First-principles data

At the PBE level, GeS2 (#164) shows a net magnetic moment μ of 0.00 μ_B/atom.
At the PBEsol level, YSbO4 (P2/c) shows a net magnetic moment μ of 0.00 μ_B/atom.
According to r2SCAN, the Ba-Rh-Pb compound BaRh3Pb2 (#191) has a net magnetic moment μ of 0.00 μ_B/atom.
According to r2SCAN+D4, BiN (bismuth nitride) (#129) has a net magnetic moment μ of 0.00 μ_B/atom.
According to r2SCAN, Gd3LuAs4 (gadolinium lutetium arsenide) (#221) has a net magnetic moment μ of 0.00 μ_B/atom.
At the PBE level, FeCuSb (iron copper antimonide) (#129) shows a net magnetic moment μ of 0.77 μ_B/atom. Experimentally, it has a saturation moment per atom of 0.5667 μB (polycrystal, 2 K, SQUID magnetometry).
According to r2SCAN, the Ta-W-Ir compound Ta6W2Ir (#148) has a net magnetic moment μ of 0.00 μ_B/atom.
According to PBE, PrIr2O6 (praseodymium iridium oxide) (#162) (remark: 4f moments left out) has a net magnetic moment μ of 0.00 μ_B/atom.
At the rev-vdW-DF2 level, the Li-Ca-Pt compound LiCa2Pt3 (#166) shows a net magnetic moment μ of 0.00 μ_B/atom.
At the r2SCAN+rVV10 level, Nd3Se4 (neodymium selenide) (#220) (remark: 4f moments left out) shows a net magnetic moment μ of 0.00 μ_B/atom.
According to r2SCAN, CsHgCl (cesium mercury chloride) (#194) has a net magnetic moment μ of 0.00 μ_B/atom.
According to r2SCAN+U, Bi2CoFeO6 (bismuth cobalt iron oxide) (#99) has a net magnetic moment μ of 0.00 μ_B/atom.
At the r2SCAN level, Zr4RhCu (I422) shows a net magnetic moment μ of 0.00 μ_B/atom.
At the r2SCAN+rVV10 level, Lu3BiO4Cl4 (#99) shows a net magnetic moment μ of 0.00 μ_B/atom.
At the r2SCAN+rVV10 level, Bi2Ge3Te6 (#166) shows a net magnetic moment μ of 0.00 μ_B/atom.
At the r2SCAN+U level, FeAl3O6 (iron aluminum oxide) (#155) shows a net magnetic moment μ of 0.00 μ_B/atom.